First-principles data

[LDA] O'3-NaNiO2 [C2/m], +0.75% biaxial strain in the (001) plane: atomic volume = 9 Å³/atom [experiment: unstrained NaNiO2 (C2/m): volume = 9.98 Å³/atom (diffraction)]